With DFT (r2SCAN), we obtain for KAuTe (P63/mmc, No. 194) a volume of 31 Å³/atom. Measurements on it find a volume of 30.36 Å³/atom (diffraction).

Calculations on BaAg2Br8 (I422, No. 97) (uniaxial strain ε = +1% along [110]) with DFT (r2SCAN) (remark: doubtful: it relaxed to a cell whose proportions differ from the given one's by over 8%) yield a volume of 34 Å³/atom.

With DD-RSH-CAM, we obtain for ScCuOS (P4/nmm, No. 129) a calculated smallest direct gap of 3.028 eV.

With DFT (r2SCAN), we obtain for CaNiPb (P4/nmm) a volume of 23 Å³/atom.

With DFT (r2SCAN), we obtain for Ti2Ga (P63/mmc, No. 194) a density of 5.731 g/cm³, a mean distance to the nearest neighbour of 2.643 Å, a lattice constant a of 4.504 Å, a lattice constant c of 5.458 Å and a mean distance from the Ga site to its 11 nearest neighbours of 2.807 Å. When Ti2Ga (P63/mmc) is measured, a = 4.514 Å (B8_2 (Ni2In type)).

With GW (G0W0@PBE), we obtain for Ga3P2As (P3m1, No. 156) (-2.25% equibiaxial strain in (0001), other strain components zero) a calculated band gap of 1.7 eV.

Calculations on beta-Sn (uniaxial strain ε = -2.4% along [100]) with DFT-PBEsol (remark: doubtful) yield an energy relative to the unstrained cell of -1.250 meV/atom.

With rev-vdW-DF2, we obtain for BS (Fmm2, No. 42) a calculated band gap of 1.9 eV. Experiment gives BS (rhombohedral layered r-BS, R-3m) a band gap of 3.1 eV (powder, 300 K, UV-visible absorption spectroscopy).

With HSE12s, we obtain for ordered CaS0.5Te0.5 (R3m, No. 160) a calculated band gap of 2.1 eV.

With r²SCAN+rVV10, we obtain for MnRh2Ga (Fm-3m, No. 225) a volume of 13 Å³/atom.

With rVV10, we obtain for Pd2S2IBr3 (Pm) a volume of 25 Å³/atom.

With DFT (r2SCAN), we obtain for Ra2YMoO6 (Fm-3m, No. 225) ((001) biaxial strain, ε = +1.5%) a density of states within about 0.2 eV of the Fermi level of 0.410 states/eV per atom, an energy relative to the unstrained cell of 6.399 meV/atom and a mean in-plane stress, positive in tension of 4.298 GPa.

With HSEsol, we obtain for CaAgZnSi2 (I-4m2, No. 119) ((001) biaxial strain, ε = -1.5%) a volume of 18 Å³/atom.

With revTPSS, we obtain for ZrPt3S4Se4 (P3m1, No. 156) (remark: doubtful: it includes the strain energy of another functional's geometry) an energy of mixing from PtSSe and ZrSSe in the P3m1 structure of 62.53 meV/atom.

Calculations on Ag3AsS2Te2 (C2, No. 5) with MACE-MPA-0 (machine-learned potential) yield a shear modulus (Hill average) of 7.94 GPa, a Young's modulus (Hill average) of 22.07 GPa, a Poisson's ratio (Hill average) of 0.390, a longitudinal speed of sound in a polycrystal of 2.842 km/s, a transverse speed of sound in a polycrystal of 1.208 km/s and an elastic Debye temperature of 134.9 K.

With PBEsol+D3, we obtain for RbCsTe (P4/nmm, No. 129) (remark: without LO-TO splitting) a highest zone-center phonon of 96 cm-1.

Calculations on Ag2InGaGeO6 (C2) with hybrid DFT (HSE06) yield a formation energy of -1.3 eV/atom.

With rVV10, we obtain for AgCN (R3m, No. 160) a volume of 18 Å³/atom.

Calculations on 2H-SiC with DFT-PBEsol yield a volume of 10 Å³/atom. As measured, SiC (P63mc) has a volume of 10.34 Å³/atom (diffraction).

With WC, we obtain for Cs3AuBr2 (I4/mmm, No. 139) a hole mass (harmonic mean over directions) of 0.920 m_e.

Calculations on Au2Sb (P63/mmc, No. 194) with hybrid DFT (HSE06) yield a calculated band gap of 0.0 eV.

With DFT-PBEsol, we obtain for ScAg2GaS4 (I-4) a bulk modulus of 69 GPa.

With GFN1-xTB (tight binding), we obtain for ordered Sn0.125Si0.875 (Pmm2, No. 25) (at p = 1 GPa) a calculated band gap of 0.0 eV.

Calculations on RuAl2 (I4/mmm, No. 139) (uniaxial strain ε = -0.75% along [110]) with DFT (r2SCAN) yield a mean transverse strain of 0.180 %.

With hybrid DFT (HSE06), we obtain for B4CO4 (I-4) (at 5 GPa) a calculated smallest direct gap of 7.372 eV.

Calculations on TiTaNi2Si2 (Amm2, No. 38) with DFT-PBEsol yield a density of states within about 0.2 eV of the Fermi level of 0.618 states/eV per atom, a shear modulus (Hill average) of 55.26 GPa, a Young's modulus (Hill average) of 150.2 GPa, a Poisson's ratio (Hill average) of 0.359, a longitudinal speed of sound in a polycrystal of 5.491 km/s and a transverse speed of sound in a polycrystal of 2.575 km/s.

Calculations on Fe3AlSi2 (P4/mmm, No. 123) with hybrid DFT (HSE06) yield a density of states within about 0.4 eV of the Fermi level of 0.193 states/eV per atom.

With DFT (r2SCAN), we obtain for Mo4AlSnC2 (P-6m2) a calculated band gap of 0.0 eV.

With LDA+U, we obtain for CaF2-type CrO2 a lowest optical phonon at the zone centre (negative if imaginary) of 428.3 cm⁻¹.

Calculations on Rb2SnZn2Te4 (C2/m, No. 12) with PET-MAD-S 1.6 (machine-learned potential) yield a formation energy of -0.8 eV/atom.

With DFT-PBEsol, we obtain for K3TaS4 (P-43m, No. 215) a density of 1.560 g/cm³, a mean distance to the nearest neighbour of 2.599 Å, a lattice constant a of 7.686 Å and a mean distance from the K site to its 4 nearest neighbours of 3.138 Å.

With MACE-MPA-0 (machine-learned potential), we obtain for ordered LaTa1.5Nb0.5Ir2 (C222, No. 21) a transverse speed of sound in a polycrystal of 1.816 km/s and an elastic Debye temperature of 218.6 K.